DFT results

When cassiterite (tin(IV) oxide) is calculated with BLYP (remark: without LO-TO splitting), the highest phonon wavenumber at q = 0 (without LO–TO splitting) is 667 cm⁻¹. Experiment gives it a highest zone-centre phonon of 779.5 cm⁻¹ (rutile, powder, 80 K, Raman spectroscopy).